First-principles data

Ti4Mo3 (R-3m); r²SCAN; ρ 7.078 g/cm3; avg. NN distance rNN 2.712 angstrom; unit-cell edge length a 4.445 angstrom; c 19.72 angstrom; average Ti-site bond length (8 nearest neighbors) 2.758 angstrom
SnSc2Te4 (R3m, #160); rev-vdW-DF2; ρ 5.602 g/cm3; avg. NN distance rNN 2.900 angstrom; unit-cell edge length a 4.136 angstrom; c 43.16 angstrom; minimum nearest-neighbour distance for Sn 2.930 angstrom
NbVNi4 (Pmmn, #59); r²SCAN; ρ 8.763 g/cm3; avg. NN distance rNN 2.510 angstrom; unit-cell edge length a 3.572 angstrom; unit cell dimension b 7.708 angstrom; c 5.211 angstrom; average Nb-site bond length (12 nearest neighbors) 2.590 angstrom
Pt2Se3 (R-3m, #166); r²SCAN+rVV10; ρ 10.67 g/cm3; avg. NN distance rNN 2.511 angstrom; unit-cell edge length a 3.733 angstrom; c 24.26 angstrom; average Pt-site bond length (6 nearest neighbors) 2.584 angstrom
α-BeI2 (Ibam); r²SCAN+D3(BJ); ρ 4.220 g/cm3; avg. NN distance rNN 2.421 angstrom; unit-cell edge length a 6.028 angstrom; unit cell dimension b 11.39 angstrom; c 6.026 angstrom; average I-site bond length (2 nearest neighbors) 2.421 angstrom [measured: density 4.325 g/cm³ (orthorhombic, 298 K), a = 6.025, b = 11.316, c = 6.035 Å (diffraction, on the paper's own axes)]
In3Al3S2Te4 (Cm); r²SCAN+D3(BJ); ρ 4.444 g/cm3; avg. NN distance rNN 2.574 angstrom; unit-cell edge length a 18.80 angstrom; unit cell dimension b 3.985 angstrom; c 10.40 angstrom; angle β between the conventional lattice vectors a and c 106.4 degrees
PtAl2SnO6 (R3, #146); r²SCAN; ρ 7.413 g/cm3; avg. NN distance rNN 1.928 angstrom; unit-cell edge length a 5.139 angstrom; c 13.63 angstrom; average Al-site bond length (6 nearest neighbors) 1.963 angstrom
Fe5CoPd6 (Immm, #71); r²SCAN; ρ 9.928 g/cm3; avg. NN distance rNN 2.656 angstrom; unit-cell edge length a 3.800 angstrom; unit cell dimension b 7.474 angstrom; c 11.50 angstrom; average Pd-site bond length (12 nearest neighbors) 2.680 angstrom
Ag2ZnAsSeS3 (Cm, #8), ordered Cm structure with 67% unlike-atom pairs; r²SCAN; ρ 4.815 g/cm3; avg. NN distance rNN 2.400 angstrom
TaGeBi (P4/nmm, #129); r²SCAN; ρ 12.56 g/cm3; avg. NN distance rNN 2.801 angstrom; unit-cell edge length a 3.824 angstrom; c 8.362 angstrom; average Bi-site bond length (9 nearest neighbors) 3.178 angstrom
Pb4GeTe5 (R-3m); r²SCAN; ρ 7.708 g/cm3; avg. NN distance rNN 3.194 angstrom; unit-cell edge length a 4.531 angstrom; c 55.95 angstrom; average Pb-site bond length (6 nearest neighbors) 3.252 angstrom
SiC (P-3m1); HSE; ρ 3.149 g/cm3; avg. NN distance rNN 1.817 angstrom; unit-cell edge length a 3.074 angstrom; c 10.34 angstrom; average C-site bond length (4 nearest neighbors) 1.853 angstrom [measured: SiC (phase not stated): density 3.21 g/cm³ (pore-free)]